Calculated properties

| Compound | Space group | Case | Method | Remark | Highest zone-center phonon [cm⁻¹] | expt. |
|---|---|---|---|---|---|---|
| half-Heusler PbPtZr | - | - | AM05 | without LO-TO splitting | 170 | - |
| Al2B2Fe2Ni | Cmmm | - | SevenNet-l3i5 (machine-learned potential) | without LO-TO splitting | 719 | - |
| CO2 | Pa-3 | under an applied pressure of 1 GPa | SevenNet-l3i5+D3(BJ) (machine-learned potential) | without LO-TO splitting | 2365 | CO2 (alpha-CO2 (cubic), Pa-3): highest zone-centre phonon 2344 cm⁻¹ (film, 65 K, infrared transmission spectroscopy) |
| C3N3Nb5Ti | P3m1 | - | PET-OMat-S (machine-learned potential) | without LO-TO splitting | 656 | - |
| FeO6Sb2 | P-31m | - | PET-OMat-S (machine-learned potential) | without LO-TO splitting | 623 | - |
| Lu3NiGa2Ge3 | P-62m | - | PET-OMat-S (machine-learned potential) | without LO-TO splitting | 215 | - |
| Ni6BBi2 | Fm-3m | - | PET-OMat-S (machine-learned potential) | without LO-TO splitting | 572 | - |
| Np2S5 | P42/nmc | - | PET-OMat-S (machine-learned potential) | without LO-TO splitting | 277 | - |
| Hf2Zr2C3O | R-3m | - | DFT-PBEsol | without LO-TO splitting | 655 | - |
| CsFe2Bi2 | I4/mmm | - | PET-OMat-S (machine-learned potential) | without LO-TO splitting | 191 | - |
| Au6In2Sn | C2/m | - | DFT-PBEsol | without LO-TO splitting | 147 | - |
| Ba2Bi4CaCu4Sr | C2/m | - | SevenNet-0 (machine-learned potential) | without LO-TO splitting | 145 | - |
| AgAu2Sn | P4/mmm | - | DFT-PBEsol | without LO-TO splitting | 155 | - |
| KRbCd2Rh2Cl12 | C2 | - | PET-OMat-S (machine-learned potential) | without LO-TO splitting | 306 | - |
| SSe6SnZn6 | R3m | - | DFT-PBEsol | without LO-TO splitting | 301 | - |
| Br5ClCs2Sn | I4mm | - | PET-MAD-S 1.6 (machine-learned potential) | without LO-TO splitting | 269 | - |
| AuPtSb2 | P-3m1 | - | DFT-PBEsol | without LO-TO splitting | 165 | - |
| PbPt7 | Fm-3m | - | GFN1-xTB (tight binding) | without LO-TO splitting | 153 | - |
| Bi3CuNa2S8Zr | C2/m | - | PET-OMat-S (machine-learned potential) | without LO-TO splitting | 291 | - |
| As2CaLi4 | R-3m | - | SevenNet-0 (machine-learned potential) | without LO-TO splitting | 376 | - |
| Ba3Cu2P4 | C2/m | - | PET-OMat-S (machine-learned potential) | without LO-TO splitting | 355 | - |
| BaNaNbO6Pb | F-43m | - | DFT-PBEsol | without LO-TO splitting | 809 | - |
| Pb3Se3SnTe | Amm2 | - | DFT-PBEsol | without LO-TO splitting | 138 | - |
| CdPb3S4 | Pmm2 | - | PET-OMat-S (machine-learned potential) | without LO-TO splitting | 255 | - |
| Ag2Al5Cu2Ir | Cm | - | PET-OMat-S (machine-learned potential) | without LO-TO splitting | 366 | - |
| VSi4 | Im-3m | - | MACE-MPA-0 (machine-learned potential) | without LO-TO splitting | 435 | - |
| C4H8I4Sn | P-421c | under an applied pressure of 1.5 GPa | r2SCAN+D3(BJ) | without LO-TO splitting | 3181 | - |
| FeHfTa4 | C2/m | - | DFT-PBEsol | without LO-TO splitting | 207 | - |
| CaAuAs | P-6m2 | - | DFT (LDA) | without LO-TO splitting | 208 | - |
| BaGa2InMg | F222 | - | PET-OMat-S (machine-learned potential) | without LO-TO splitting | 217 | - |
| BaCu2S4Ti | I222 | - | MACE-MPA-0 (machine-learned potential) | without LO-TO splitting | 378 | - |
| rock-salt NiO | - | - | rigid-ion Morse (force field) | not the ground state; without LO-TO splitting | 356 | highest zone-centre phonon 399 cm⁻¹ (at room temperature, by infrared reflectivity, on a single crystal) |